Simulation summary

[DFT-HSE06] Cu2CdGeS4 (Pmn21, No. 31), at 12 GPa: lattice constant a = 7.451 Å, lattice parameter b = 6.249 Å, lattice parameter c = 6.097 Å, density = 5.152 g/cc, ⟨dNN⟩ = 2.215 Å, average distance from the Cd site to its 4 nearest neighbors = 2.457 Å; vs measured: Cu2CdGeS4 (Pmn21): a = 7.705 Å (powder X-ray diffraction, on the paper's own axes); Cu2CdGeS4 (orthorhombic, Pmn21) at ambient pressure: density = 4.6067 g/cm³ (X-ray density)
[DFT-r2SCAN] chalcopyrite AgInTe2: calculated band gap = 0.53 eV; vs measured: band gap = 0.96 eV
[N12] ZnHg4S4Se (P1) (remark: doubtful: it includes the strain energy of another functional's geometry): heat of formation = -0.22 eV per atom
[DFT-HSE06] Cd4AtI7 (Cm): calculated direct gap Eg,dir = 2.868 eV
[DFT-PBEsol] tetragonal CaTiO3 perovskite, uniaxial [110] strain of +1.5%, laterally clamped (remark: without LO-TO splitting): highest Γ-point phonon frequency = 817 cm^-1
[vdW-DF3-opt2] HfWTi2Si4 (Pmm2, No. 25), at 6 GPa: mean atomic volume = 14.9 Å³/atom
[DFT-PBEsol] Sc2S2Se (Immm, No. 71): harmonic average of the effective mass of holes over crystal directions = 0.307 m0, G_Hill = 36.30 GPa, Young's modulus (Voigt–Reuss–Hill average) = 90.23 GPa, VRH Poisson's ratio = 0.243, vL (polycrystal) = 5.513 km/s
[EAM (force field)] Fe2Co7Pt3 (Cm, No. 8), -3% isotropic strain within the (001) plane: mean atomic volume = 11.5 Å³/atom
[DFT-PBEsol] KBrI6 (C2/m, No. 12): average first-shell bond length around the I site = 2.767 Å
[DFT-PBEsol] ZrRhAl5 (P4/mmm, No. 123): elastic stiffness constant C33 = 239.8 GPa, elastic stiffness constant C44 = 73.26 GPa, VRH Poisson's ratio = 0.242, vL (polycrystal) = 6.890 km/s, vt (polycrystal) = 4.019 km/s, Debye characteristic temperature from elastic data = 519.3 K
[PET-MAD-S 1.6 (machine-learned potential)] ordered LaGe0.25Si0.75 (Pmm2, No. 25), -0.75% isotropic strain within the (001) plane: mean atomic volume = 25.6 Å³/atom
[DFT-PBEsol] GaPO4 (C2/m), on the lattice of GaVO4: harmonic average of the effective mass of holes over crystal directions = 2.934 m0
[SCAN] W4Ru3Ir (Fmm2, No. 42): calculated band gap = 0.00 eV
[SevenNet-0 (machine-learned potential)] Cs2NaNbOBr5 (I4mm) (remark: without LO-TO splitting): highest Γ-point phonon frequency = 921 cm^-1
[B1WC] Ge2BiNbO6 (R3, No. 146), fixed Sn2BiNbO6 cell: calculated band gap = 3.03 eV
[DFT-r2SCAN] Y2WMoSi2C (Cm, No. 8), uniaxially strained by -2% along [001]: lattice constant a = 10.98 Å, lattice parameter b = 3.874 Å, lattice parameter c = 6.989 Å, density = 7.153 g/cc, ⟨dNN⟩ = 2.308 Å, distance from carbon to the closest atom in its first coordination shell = 1.995 Å
[r²SCAN+rVV10] NaLi3PtO4 (P1, No. 1), Cm ordering, 38% unlike pairs: E − E(Cm order, 58% unlike pairs) = 63.03 meV per atom
[DFT-r2SCAN] TiNbPd8 (P4/m, No. 83), at 4 GPa: lattice constant a = 6.219 Å, lattice parameter c = 3.824 Å, density = 11.14 g/cc, ⟨dNN⟩ = 2.729 Å, distance from titanium to the closest atom in its first coordination shell = 2.722 Å, longest Ti–X distance (X = first-shell neighbor) = 2.787 Å
[DFT-r2SCAN] CoCuP (F-43m, No. 216), fixed CoCuAs cell: bulk modulus K = 113 GPa
[BLYP] CdLaAu2Zn2 (P-3m1), +0.75% uniaxial strain along [11-20]: calculated band gap = 0.00 eV
[PET-OMat-S (machine-learned potential)] RuAgCo (P3m1, No. 156): heat of formation = 0.31 eV per atom
[MACE-MPA-0 (machine-learned potential)] Sc4PtCdAlGa (R3m, No. 160): mean atomic volume = 19.7 Å³/atom
[DFT-r2SCAN] alpha-PbO2-type GeO2 (Pbcn): average electron effective mass = 0.23 m0
[HSE06+D3] CO2 (Pbcn, No. 60), at 3 GPa: mean atomic volume = 12.4 Å³/atom; vs measured: CO2 (Pa-3) at ambient pressure: volume = 14.82 Å³/atom (150 K, diffraction)